DFT results

## Ta2NiAs (P2_1/m, monoclinic), +1% biaxial strain in the (100) plane
PBEsol+DMFT results
largest screened d-shell local moment in the paramagnetic phase: 0.056 μ_B
largest instantaneous d-shell magnetic moment: 1.032 μ_B
quasiparticle mass enhancement: 1.095

## Pt2In (P6_3/mmc, hexagonal), +1% biaxial strain in the (0001) plane
HSE06 results
computed VBM–CBM gap: 0.00 eV

## WB2 (R-3m, rhombohedral)
PBEsol results
cell volume per atom: 9.4 Å^3/atom
lab value: WB2 (P6/mmm): volume = 8.03 Å³/atom (diffraction)

## LiP3O8 (C2/m, monoclinic)
AM05 results
remark: doubtful: it relaxed to a cell whose proportions differ from the given one's by over 8%
computed VBM–CBM gap: 4.63 eV

## SrMnSb (P4/nmm, tetragonal), at 4.5 GPa
SevenNet-l3i5 (machine-learned potential) results
cell volume per atom: 23.9 Å^3/atom

## CaCu (Pm-3m), on the lattice of CaZn
PET-OMAD-S (machine-learned potential) results
shear modulus (VRH average): 16.80 GPa
isotropic Young's modulus in the Voigt–Reuss–Hill (VRH) scheme: 42.01 GPa
second-order elastic constant C11: 49.19 GPa
second-order elastic constant C12: 17.45 GPa
second-order elastic constant C44: 17.45 GPa
VRH Poisson's ratio: 0.250

## Nb4Co3 (P6/mmm, hexagonal)
PBEsol results
mean density of states in a window of roughly ±0.2 eV centred on E_F: 0.964 states/eV per atom
shear modulus (VRH average): 114.8 GPa
isotropic Young's modulus in the Voigt–Reuss–Hill (VRH) scheme: 294.6 GPa
second-order elastic constant C11: 415.5 GPa
second-order elastic constant C12: 136.2 GPa
second-order elastic constant C13: 124.4 GPa

## MgBeHg2Te4 (P3m1, trigonal)
r2SCAN results
second-order elastic constant C13: 27.35 GPa
second-order elastic constant C33: 86.80 GPa
second-order elastic constant C44: 12.92 GPa
VRH Poisson's ratio: 0.339
speed of sound (longitudinal, polycrystalline): 3.182 km s⁻¹
polycrystalline transverse sound velocity: 1.570 km s⁻¹

## CH6F6N3Bi (R-3m, rhombohedral)
rVV10 results
remark: doubtful: the gap is so narrow that the bands may be crossed or inverted
computed lowest direct bandgap: 0.191 eV

## Li3MgRu4Zn4 (Cm)
r2SCAN results
bulk modulus K: 123 GPa

## Sb3GaS4Te2 (Cm)
PET-OMAD-S (machine-learned potential) results
cell volume per atom: 31.1 Å^3/atom

## Ti2SnSiO8 (Imm2, orthorhombic)
r2SCAN results
formation energy: -2.80 eV per atom

## FeRu4In5 (P4/mmm), at 10 GPa
PBEsol results
net magnetic moment μ: 0.20 μB per atom

## SrPbNb4O12 (P2/m)
r2SCAN results
⟨d⟩ from the Pb site to its 10 NNs: 2.788 Å

## InSeCl (Pmmn, orthorhombic)
HSE06+D3 results
lowest photon energy hν with α ≥ 10 μm⁻¹: 3.411 eV
optical reflectivity at a wavelength of 589 nm: 17.96 %
real part of the complex refractive index at 589 nm: 2.470
k at 589 nm: 0.040
real part of the complex refractive index at 193 nm: 2.112
k at 193 nm: 1.320

## Cu3TeS3F (R3m, rhombohedral)
sX-LDA results
computed VBM–CBM gap: 1.81 eV